DFT results

With r²SCAN, we obtain for SrCaTi2O6 in Fm-3m a theoretical E_g of 2.33 eV.
As measured, CdGa2S4 (I-4) has a band gap of 3.44 eV. With HSE06@PBE, we obtain for defect chalcopyrite cadmium thiogallate a theoretical E_g of 3.27 eV.
Calculations on cubic SrF2 in Fm-3m with GW (G0W0@PBE) yield a theoretical E_g of 9.96 eV.
Calculations on Al1 As1 Ga3 P3 in Cm, no. 8 (biaxial ε_∥ = -1.5%, (010) plane) with GLLB-SC yield a theoretical E_g of 2.14 eV.
Calculations on LiCaAgAl in F-43m (at 5 GPa) with r²SCAN yield a theoretical E_g of 0.00 eV.
In the lab, LiTaO3 (R3c) shows a band gap of 4.8 eV. With GW (G0W0@PBE), we obtain for LiTaO3 in P4/mbm a theoretical E_g of 3.65 eV.
Measurements on unstrained BN (hexagonal, P63/mmc) find a band gap of 6.4 eV (approximate). With PBE, we obtain for w-boron nitride in P6_3mc, no. 186 (biaxial ε_∥ = -1%, (10-10) plane) a theoretical E_g of 5.17 eV.
As measured, unstrained LaAlO3 (R-3c) has a band gap of 5.6 eV (single crystal, optical measurement). Calculations on cubic lanthanum aluminate in Pm-3m, no. 221 (biaxial ε_∥ = +2.25%, (001) plane) with GW (G0W0@PBE) yield a theoretical E_g of 4.26 eV.
In the lab, Cd3ZnO4 (alloy, Fm-3m) shows an optical gap of 2.8 eV. Calculations on Cd3ZnO4 in Pmm2 with vdW-DF-cx yield a theoretical E_g of 0.00 eV.
With HSE06, we obtain for S1 Se1 Zn2 in P3m1, no. 156 a theoretical E_g of 2.44 eV.
With r²SCAN, we obtain for Hf2ZrSiO8 in P-4m2 (at 1.5 GPa) a theoretical E_g of 2.25 eV.
With SCAN, we obtain for O6 Sn2 Ta1 Ti1 in P4/mmm, no. 123 a theoretical E_g of 0.00 eV.
Calculations on As1 B4 N3 in Imm2, no. 44 with PBE+D3 yield a theoretical E_g of 0.00 eV.
When InSe (R3m) is measured, the band gap is 1.35 eV (at an unstated temperature, from exciton peaks in transmission). With HSE06, we obtain for InSe (indium monoselenide) in P6_3/mmc, no. 194 a theoretical E_g of 0.00 eV.
Experiment gives InSb (zincblende, F-43m) a band gap of 0.18 eV (298 K). Calculations on wurtzite indium antimonide with HSE06 yield a theoretical E_g of 0.29 eV.
With MS2, we obtain for Al8 As5 P3 in Pm, no. 6 a theoretical E_g of 1.66 eV.
Calculations on Cs1 P2 Zr2 in I4/mmm, no. 139 with MS2 yield a theoretical E_g of 0.00 eV.
With HSE06@PBE, we obtain for Al2 P1 Sb1 in R3m, no. 160 (biaxial ε_∥ = +2%, (0001) plane) a theoretical E_g of 0.93 eV.
With GW (G0W0@PBE), we obtain for BaPbTi2O6 in Amm2 a theoretical E_g of 3.60 eV.
Calculations on a sheet of CdI2 with PBEsol yield a theoretical E_g of 2.45 eV.
Calculations on Pb2ZrTiO6 (PZT 50/50) in Pmm2, no. 25 with RPBE (remark: doubtful: it relaxed to a cell whose proportions differ from the given one's by over 8%) yield a theoretical E_g of 2.53 eV.
With HSE06@PBE, we obtain for W2Mo2S3Se5 in P3m1 (-3% biaxial strain in the (0001) plane) a theoretical E_g of 1.12 eV.
Calculations on WMo3S8 in P-6m2 (-0.5% biaxial strain in the (0001) plane) with PBE+D3(BJ) yield a theoretical E_g of 0.79 eV.
Calculations on HfTi3O8 in C2/m (-0.8% uniaxial strain along [001]) with GFN1-xTB (tight binding) yield a theoretical E_g of 1.39 eV.
With PBE+D3(BJ), we obtain for Ga1 In1 S1 Se1 in P-6m2, no. 187 a theoretical E_g of 0.64 eV.
With PBE+D3(BJ), we obtain for Mo4S3Se2Te3 in Pm (+2% biaxial strain in the (001) plane) a theoretical E_g of 0.44 eV.
With HSE06, we obtain for Nb2 Se6 Ti1 in R-3, no. 148 a theoretical E_g of 0.00 eV.
In experiments on unstrained SiO2 (quartz, P3121), the band gap is 9.0 eV (approximate). Calculations on SiO2 (silica) in P6_322, no. 182 (biaxial ε_∥ = -0.75%, (11-20) plane) with HSE06@PBE yield a theoretical E_g of 7.26 eV.
Measurements on Sr2MgWO6 (phase not stated) find an optical gap of 3.6 eV (absorption onset, approximate). With LDA, we obtain for Sr2MgWO6 (strontium magnesium tungstate) in P4/mbm, no. 127 a theoretical E_g of 0.00 eV.
With LDA, we obtain for a nanosheet of S3 Se1 W2 (biaxial strain ε_∥ = +1%) a theoretical E_g of 1.50 eV.
With HSEsol, we obtain for CsCdF3 (cesium cadmium fluoride) in Pm-3m, no. 221 (fixed CsPbF3 cell) a theoretical E_g of 4.87 eV.
Calculations on Al1 In2 P3 in P3m1, no. 156 (+0.8% uniaxial strain parallel to [0001]) with PBE yield a theoretical E_g of 1.01 eV.